First-principles data

compound & symmetry & case & method & result & experiment \\
\hline
ordered Zr$_{2.5}$Ti$_{2.5}$Ge$_3$ & Amm2, orthorhombic & Al-on-Ge substitution ($\mathrm{Al_{Ge}}$) (site 1 of 4), 1 in 12 & DFT-r2SCAN & a 5.365 Å; lattice parameter b 13.49 Å; unit-cell parameter c 7.895 Å; mean dopant-site bond length (CN = 11) 2.839 Å; relative variation of the volume per atom 0.407 % & - \\
In$_2$NP & P3m1, trigonal & C-on-N substitution ($\mathrm{C_{N}}$) (site 2 of 4), 1 in 12 & DFT-r2SCAN & a 3.832 Å; unit-cell parameter c 25.65 Å; mean dopant-site bond length (CN = 4) 2.238 Å; relative variation of the volume per atom 0.178 % & - \\
PtZn$_2$Al & P6$_3$/mmc, hexagonal & Sn-on-Al substitution ($\mathrm{Sn_{Al}}$), 1 in 8 & DFT-r2SCAN & a 4.262 Å; unit-cell parameter c 8.000 Å; mean dopant-site bond length (CN = 3) 2.567 Å; relative variation of the volume per atom 1.781 % & - \\
WIr$_3$ & Pm$\bar{3}$m, cubic & Ta-on-W substitution ($\mathrm{Ta_{W}}$), 1 in 8 & DFT-r2SCAN & a 3.881 Å; mean dopant-site bond length (CN = 12) 2.765 Å; relative variation of the volume per atom 0.287 % & - \\
Ag$_4$Al$_5$ & P$\bar{1}$, triclinic & - & DFT-r2SCAN & a 4.965 Å; lattice parameter b 4.987 Å; unit-cell parameter c 7.325 Å; mass density 6.377 g cm⁻³; mean NN distance 2.753 Å; min. internuclear distance 2.734 Å & - \\
ZnAl$_2$SnO$_6$ & R3, rhombohedral & Pb-on-Sn substitution ($\mathrm{Pb_{Sn}}$), 1 in 4 & DFT-HSE06 & a 5.034 Å; unit-cell parameter c 13.36 Å; mean dopant-site bond length (CN = 6) 2.153 Å; relative variation of the volume per atom 0.657 % & - \\
Ba2SrB2O6 & R-3m & Pb substituting for Sr, 1 in 4 & DFT-r2SCAN & a 5.516 Å; unit-cell parameter c 18.86 Å; mean dopant-site bond length (CN = 6) 2.520 Å; relative variation of the volume per atom 0.280 % & - \\
Hf$_3$Cu$_2$Zn$_3$ & P$\bar{6}$2m, hexagonal & - & DFT-r2SCAN & a 6.575 Å; unit-cell parameter c 3.563 Å & - \\
MgSc$_2$MoO$_6$ & R3, rhombohedral & Sb-on-Mg substitution ($\mathrm{Sb_{Mg}}$), 1 in 4 & DFT-r2SCAN & a 5.313 Å; unit-cell parameter c 14.18 Å; mean dopant-site bond length (CN = 6) 2.192 Å; relative variation of the volume per atom 2.383 % & - \\
rock-salt YS & Fm-3m & - & DFT-r2SCAN & a 5.525 Å & a = 5.466 Å \\
ordered In$_{0.5}$Al$_{0.5}$As$_{0.5}$Sb$_{0.5}$ & P3m1, trigonal & Si-on-As substitution ($\mathrm{Si_{As}}$) (next to 1 Al and 3 In), 1 in 8 & DFT-r2SCAN & a 4.300 Å; unit-cell parameter c 14.35 Å; mean dopant-site bond length (CN = 4) 2.520 Å; relative variation of the volume per atom -0.329 % & - \\
Ta$_2$S$_3$ & P2$_1$/m, monoclinic & - & DFT-r2SCAN & a 6.218 Å; lattice parameter b 3.315 Å; unit-cell parameter c 8.866 Å; mass density 8.539 g cm⁻³; mean NN distance 2.450 Å; conventional unit cell angle β 102.9 ° & - \\
FeNiGa2 & P4/mmm & Al substituting for Ga, 1 in 16 & DFT-r2SCAN & a 3.998 Å; unit-cell parameter c 2.928 Å; mean dopant-site bond length (CN = 8) 2.481 Å; relative variation of the volume per atom -0.133 % & - \\
Ga$_2$S$_2$Te & I4$_1$md, tetragonal & Mn-on-Ga substitution ($\mathrm{Mn_{Ga}}$), 1 in 12 & DFT-r2SCAN & a 7.144 Å; unit-cell parameter c 10.28 Å; mean dopant-site bond length (CN = 4) 2.447 Å; relative variation of the volume per atom 0.583 % & - \\
NbW4Mo & P3m1 & - & DFT-r2SCAN & a 4.508 Å; unit-cell parameter c 5.503 Å; mass density 15.85 g cm⁻³; mean NN distance 2.742 Å; min. internuclear distance 2.736 Å & - \\
Ta$_2$Si & I4/mcm, tetragonal & Ag-on-Si substitution ($\mathrm{Ag_{Si}}$), 1 in 8 & DFT-r2SCAN & a 6.212 Å; unit-cell parameter c 5.056 Å; mean dopant-site bond length (CN = 10) 2.673 Å; relative variation of the volume per atom 1.575 % & - \\
YMn2B2 & I4/mmm & - & DFT-r2SCAN & a 3.591 Å; unit-cell parameter c 9.955 Å & - \\
BaIn$_4$Ge$_2$ & P4$_2$/mnm, tetragonal & - & DFT-r2SCAN & a 9.098 Å; unit-cell parameter c 4.577 Å; mass density 6.503 g cm⁻³; mean NN distance 3.005 Å; min. internuclear distance 2.902 Å & - \\
IrIn$_6$Se$_2$S & P1, triclinic & - & DFT-PBEsol & a 6.485 Å; lattice parameter b 6.721 Å; unit-cell parameter c 7.654 Å & - \\
GeSe$_2$ & Fdd2, orthorhombic & Rh-on-Ge substitution ($\mathrm{Rh_{Ge}}$) (site 2 of 2), 1 in 12 & DFT-r2SCAN & a 12.48 Å; lattice parameter b 24.01 Å; unit-cell parameter c 7.265 Å; mean dopant-site bond length (CN = 4) 2.431 Å; relative variation of the volume per atom -0.950 % & - \\
La2Ru5Si4 & Fmmm & - & DFT-r2SCAN & a 5.920 Å; lattice parameter b 10.30 Å; unit-cell parameter c 12.68 Å & - \\
ZrTi$_6$Sb$_6$ & P6/mmm, hexagonal & Hf-on-Ti substitution ($\mathrm{Hf_{Ti}}$), 1 in 12 & DFT-r2SCAN & a 5.703 Å; unit-cell parameter c 9.338 Å; mean dopant-site bond length (CN = 10) 2.890 Å; relative variation of the volume per atom 1.328 % & - \\
Rb$_5$Hg$_{19}$ & I4/m, tetragonal & Al-on-Hg substitution ($\mathrm{Al_{Hg}}$) (4-fold site), 1 in 19 & DFT-r2SCAN & a 11.65 Å; unit-cell parameter c 11.00 Å; mean dopant-site bond length (CN = 4) 2.700 Å; relative variation of the volume per atom -1.913 % & - \\
BeP$_2$ & C2/c, monoclinic & - & DFT-HSE06 & a 10.01 Å; lattice parameter b 10.01 Å; unit-cell parameter c 7.900 Å; conventional unit cell angle β 108.4 ° & - \\